DFT results

mBJ predicts that HfZrTi₂O₈ (space group Pm) has a computed direct gap Eg,dir of 3.941 eV. EAM (force field) gives FeCo2Pd (space group P2/m) a compression modulus of 166 GPa. GGA-PBEsol gives Cs₂MgS₂O₆ (space group R3̄m) an E_form of -1.90 eV/atom. GGA-PBEsol predicts that InGa₄AlN₆ (space group Cm) has a CBM effective mass of 0.16 m_e. GGA-PBE gives Ta₂NbMo₂C₅ (space group I4/mmm) a cell length a of 3.133 Å, a c lattice constant of 22.27 Å, a D_calc of 10.74 g/cc and an average nearest-neighbor distance of 2.204 Å. GGA-PBEsol gives eta-Zr₄Ru₂N (at 8 GPa) a computed Eg of 0.00 eV. r2SCAN+D3(BJ) predicts that Cs₂SnGeBr₆ (space group P4/mmm) has a computed Eg of 0.00 eV. In experiments on Cs2SnGeBr6 (alloy, Pm-3m), the band gap is 1.9 eV (diffuse reflectance). PET-OMat-S (machine-learned potential) predicts that orthorhombic ZnSb (space group Pbca) has a volume per atom of 25.2 Å3/atom. When it is measured, the volume is 24.41 Å³/atom (diffraction). GGA-PBEsol gives Ag₃In₄Sb (space group Pm) (+0.75% shear strain between [100] and [010]) an average nearest-neighbor distance of 2.804 Å, a distance from antimony to the closest atom in its first coordination shell of 2.803 Å and a longest Sb bond length in the first coordination shell of 3.003 Å. Stillinger-Weber (force field) gives ordered Cd₀.₈Hg₀.₂Se (space group I4̄m2) a volume per atom of 27.8 Å3/atom. SevenNet-0 (machine-learned potential) gives LaLuO₃ (lanthanum lutetium oxide) (space group P3m1) a lowest q = 0 optical phonon frequency ν_opt (minus sign if imaginary) of 88.94 cm-1. RPBE gives W3Ag (space group P2/m) (remark: doubtful: it includes the strain energy of another functional's geometry) an E_form of 0.49 eV/atom. PBE0 gives zinc-blende ZnO a computed Eg of 2.98 eV. In the lab, ZnO (F-43m) shows a band gap of 3.27 eV (zinc blende). MACE-MPA-0+D3(BJ) (machine-learned potential) predicts that InGa₃Se₂S₂ (space group P3m1) (-1.5% biaxial strain in the (0001) plane) has a volume per atom of 24.1 Å3/atom. GGA-PBE predicts that ZrSiO4 (space group P21/c) (remark: doubtful) has a hole effective mass mh* harmonically averaged over directions of 2.359 m_e. PET-OMAD-S (machine-learned potential) gives ordered Mo₀.₅W₀.₅N (space group P3̄m1) (-3.6% uniaxial strain along [0001], other dimensions held) a strain-induced change in total energy of 28.82 meV atom⁻¹ and a uniaxial normal stress (compression negative) of -27.47 GPa. GGA-PBE predicts that Cd4Sb2O (space group I4/mmm) has an E_form of -0.18 eV/atom. DFT-LDA gives ReSTe (space group P-6m2) a density of electronic states g(E) within roughly 0.2 eV on either side of the Fermi level of 0.850 states/eV per atom and a max. atomic spin moment ms of 0.000 μB. GGA-PBEsol gives BaAl₄ (space group I4/mmm) (+4.5% biaxial strain in the (001) plane) a density of electronic states g(E) within roughly 0.2 eV on either side of the Fermi level of 0.342 states/eV per atom. BLYP gives Ta₂NbC₃ (space group Ima2) a density of electronic states g(E) within roughly 0.4 eV on either side of the Fermi level of 0.558 states/eV per atom. GW (G0W0@PBE) gives HfSiO4 (space group F-43m) a computed Eg of 6.92 eV. Measurements on HfSiO4 (amorphous) find a band gap of 6.0 eV. GGA-PBEsol predicts that elemental gallium-I (-2.4% uniaxial strain along [010], other dimensions held) has a lowest q = 0 optical phonon frequency ν_opt (minus sign if imaginary) of 74.88 cm-1. PW91 predicts that YSc₂In₃N₆ (space group C2/m) (+1% biaxial strain in the (010) plane) has a computed Eg of 1.77 eV. MACE-MPA-0 (machine-learned potential) gives Fe₂CoPd₃Ni₂ (space group Pmmm) a G_Hill of 82.03 GPa and a modulus of elasticity (Hill average) of 213.0 GPa.